DFT results

Task: estimate the optPBE-vdW result for rhombohedral PbGe₂Si₅ in No. 160.
Answer: average volume per atom 23.7 Å^3/atom

Q: What does LDA give for orthorhombic MoSe₃ in No. 74?
A: The average volume per atom is 21.9 Å^3/atom.

Q: What does PET-OMAD-S+D3(BJ) (machine-learned potential) give for trigonal MgHg₂Zn₃Te₆ in No. 156?
A: The average volume per atom is 29.9 Å^3/atom.

Q: What does AFQMC give for cubic BAs?
A: The average volume per atom is 13.6 Å^3/atom.
As measured, BAs (F-43m) has a volume of 13.63 Å³/atom (diffraction).

Q: What does r2SCAN give for tetragonal Mo₄WRu₃ in No. 139?
A: The average volume per atom is 15.0 Å^3/atom.

Task: estimate the LDA+SOC result for trigonal NaLiTa₂S₄ in No. 164.
Answer: average volume per atom 15.8 Å^3/atom

Task: estimate the LDA result for As2SSe2 in C2/m.
Answer: average volume per atom 21.4 Å^3/atom

Task: estimate the LDA result for rhombohedral MgHfO₃ in No. 161.
Answer: average volume per atom 11.0 Å^3/atom

Q: What does rev-vdW-DF2 give for kotulskite (PdTe) ((0001)-plane biaxial strain: +1%)?
A: The average volume per atom is 22.7 Å^3/atom.
In the lab, unstrained PdTe (P63/mmc) shows a volume of 21.17 Å³/atom (diffraction).

Q: What does rVV10 give for NbSnS2Se2 in P-6m2 (at 2 GPa)?
A: The average volume per atom is 21.9 Å^3/atom.

Q: What does r2SCAN give for AcRhH6 in R-3m?
A: The average volume per atom is 10.1 Å^3/atom.

Task: estimate the r2SCAN+D3(BJ) result for trigonal SiP in No. 164.
Answer: average volume per atom 20.4 Å^3/atom
In the lab, SiP (Cmc21) shows a volume of 20.64 Å³/atom (293 K, diffraction).

Q: What does GFN1-xTB (tight binding) give for orthorhombic ordered AgBr₀.₅Cl₀.₅ in No. 65 (remark: doubtful: it relaxed to a cell whose proportions differ from the given one's by over 8%)?
A: The average volume per atom is 30.7 Å^3/atom.

Q: What does optB88-vdW give for orthorhombic CoIrGe₂ in No. 31?
A: The average volume per atom is 15.2 Å^3/atom.

Task: estimate the LAK result for hexagonal HfSe in No. 187.
Answer: average volume per atom 19.8 Å^3/atom

Task: estimate the MACE-MPA-0 (machine-learned potential) result for Y2Cu3Ga in Cm.
Answer: average volume per atom 18.7 Å^3/atom